Q: What does rev-vdW-DF2 give for Pd₂LaP₂ (space group I4/mmm)?
A: The computed energy band gap is 0.00 eV.

Q: What does HSEsol give for Ta3VO8 (space group P2/m) (+2% biaxial strain in the (001) plane)?
A: The computed energy band gap is 0.00 eV.

In experiments on unstrained RbC8 (Fddd), the band gap is 0 eV (a metal, no gap).
Task: estimate the DFT-PBE result for stage-1 rubidium graphite (+2.4% uniaxial strain along [010]).
Answer: computed energy band gap 0.00 eV

As measured, Ga0.6In0.4P (alloy, F-43m) has a band gap of 1.85 eV (approximate, 30-35 nm film made by In ion implantation into GaP(111) and annealing).
Q: What does PBEsol0 give for In2Ga3P5 (space group R3m) (at 6 GPa)?
A: The computed energy band gap is 2.36 eV.

Q: What does revPBE give for C15 Cr₂Nb (space group Fd-3m) (-2% biaxial strain in the (111) plane)?
A: The computed energy band gap is 0.00 eV.

Q: What does optB86b-vdW give for WNbS₃Se (space group P3m1) (+2% uniaxial strain along [11-20])?
A: The computed energy band gap is 0.00 eV.

Task: estimate the DFT-PBEsol result for ZrTa₂HfSi₄ (space group Pmm2) (+1% biaxial strain in the (001) plane).
Answer: computed energy band gap 0.00 eV

Q: What does DFT-r2SCAN give for In2GaAs2Sb (space group Cm) (+1.6% biaxial strain in the (100) plane, other dimensions held)?
A: The computed energy band gap is 0.00 eV.

Experimentally, GaTe0.5Se0.5 (alloy, monoclinic, C2/m) has a band gap of 1.8 eV (nanostructure, photoluminescence).
Task: estimate the HSE06@PBE result for Ga₂TeSe (space group P-3m1) (P-3m1 order with 15% unlike pairs).
Answer: computed energy band gap 0.69 eV

Task: estimate the DFT-PBE result for cesium titanium trichloride (space group P6₃/mmc) (-0.5% biaxial strain in the (0001) plane).
Answer: computed energy band gap 0.00 eV

Task: estimate the DFT-HSE06 result for TeMoO₆ (space group P4mm) (on the lattice of WMoO6).
Answer: computed energy band gap 1.28 eV

Q: What does rVV10 give for Sn₄Li₃Pt (space group P2/m) (on the lattice of PtCu3Sn4)?
A: The computed energy band gap is 0.00 eV.